Computed values

Calculations on ZrSe5 (Cmcm, orthorhombic) with rev-vdW-DF2 yield a cell volume per atom of 26 Å3/atom. Calculations on V3O2(BO3) (P21212) with HSE06 yield a cell volume per atom of 10 Å3/atom. With r²SCAN, we obtain for SrCaO2 (R-3m, rhombohedral) a cell volume per atom of 15 Å3/atom. Calculations on CsPd2Si2 (I4/mmm, tetragonal) with r²SCAN yield a cell volume per atom of 25 Å3/atom. Calculations on MgCrPt4 (P4/mmm) with r²SCAN yield a cell volume per atom of 15 Å3/atom. With HSE06, we obtain for Mg2Ti3O8 (P6_3mc, hexagonal) a cell volume per atom of 11 Å3/atom. Calculations on Co8Mn7CrS16 (P-4, tetragonal) with r²SCAN yield a cell volume per atom of 19 Å3/atom. Calculations on Sc8Ti31RuN40 (P4/m, tetragonal) with r²SCAN yield a cell volume per atom of 10 Å3/atom. Calculations on Ta(SeO3)F3 (P3, trigonal) with vdW-DF-cx yield a cell volume per atom of 15 Å3/atom. Calculations on BaSr2Cu2Cd2P4 (P-3) with HSE06 yield a cell volume per atom of 23 Å3/atom. With r²SCAN, we obtain for Sr7In (Pnma, orthorhombic) a cell volume per atom of 52 Å3/atom. Calculations on Cm3O (P6_322, hexagonal) with r²SCAN yield a cell volume per atom of 24 Å3/atom. Calculations on BiNb3O10 (P-1, triclinic) with r²SCAN yield a cell volume per atom of 12 Å3/atom. Calculations on Ni2TiRe2TeO14 (P-31c, trigonal) with r2SCAN+U+rVV10 yield a cell volume per atom of 13 Å3/atom. Calculations on CsRuIrSi2 (I-4m2, tetragonal) with r²SCAN yield a cell volume per atom of 25 Å3/atom. With PBEsol, we obtain for Cu6Sn5 (C2/m, monoclinic) a cell volume per atom of 17 Å3/atom. Experimentally, Cu6Sn5 (C2/c) has a volume of 17.78 Å³/atom (diffraction). Calculations on Zr2N (I4_1/amd, tetragonal) with r2SCAN+rVV10 yield a cell volume per atom of 16 Å3/atom. With HSE06, we obtain for Sr2AlPN4 (I-4, tetragonal) a cell volume per atom of 13 Å3/atom. Calculations on YAgS4 (P4/nbm, tetragonal) with rev-vdW-DF2 yield a cell volume per atom of 19 Å3/atom. With r2SCAN+rVV10, we obtain for PbSn2Te4 (R3m, rhombohedral) a cell volume per atom of 33 Å3/atom. With r²SCAN, we obtain for Rb2BaTi2O6 (I4/mmm, tetragonal) a cell volume per atom of 16 Å3/atom. With r2SCAN+rVV10, we obtain for Cs3SeS4 (P-1, triclinic) a cell volume per atom of 34 Å3/atom. With r²SCAN, we obtain for Be2SnSiAs4 (I-4) a cell volume per atom of 21 Å3/atom. With r²SCAN, we obtain for La12OCl34 (Pm) a cell volume per atom of 27 Å3/atom.